First-principles data

Crystal	Symmetry	lab value	Method	Calculated Eg^dir [eV]
Ca4Ta2O9	P-3c1	-	HSE06	6.28
AlN	Fm-3m	AlN (F-43m): smallest direct gap = 5.93 eV (film, spectroscopic ellipsometry)	HSE06	7.38